First-principles data

Compound  Symmetry  Case  Functional  Result  measured
tungsten molybdenum selenide WMoSe4  Pmmn  [010] axis strained uniaxially by +1%  HSE06+D3(BJ)-ATM  computed E_g 1.33 eV  Mo0.5W0.5Se2 (monolayer, P63/mmc): optical gap = 1.63 eV (monolayer, 12 K, photoluminescence)
lithium lanthanum tantalum oxide LiLaTa2O6  P4/mmm  -  SevenNet-l3i5 (machine-learned potential)  bulk modulus K 188 GPa  -